## SrPbSn2O6 (I-42m, No. 121)
DFT-PBEsol results
volume: 13.4 Å3/atom

## GeSi2O6 (C222, No. 21), [001] axis strained uniaxially by -1.5%
PBE+D3(BJ) results
volume: 14.6 Å3/atom

## PtSi5C5Sn (P3m1, No. 156)
PET-OMat-S (machine-learned potential) results
volume: 12.6 Å3/atom

## molybdenum monophosphide (P63/mmc, No. 194)
vdW-DF-cx results
volume: 17.4 Å3/atom
expt.: MoP (P-6m2): volume 14.35 Å³/atom (diffraction)

## WTaC2 (R-3m)
DFT-PBEsol results
volume: 10.6 Å3/atom

## Na3Cl2Br (I4/mmm, No. 139), (110) plane strained biaxially by +1%
SevenNet-0 (machine-learned potential) results
volume: 24.9 Å3/atom

## LaRu2As2 (I4/mmm, No. 139)
optB88-vdW results
volume: 19.6 Å3/atom

## ordered Na0.5Li0.5Sn2O3 (P-3m1, No. 164)
DFT-PBE results
volume: 16.0 Å3/atom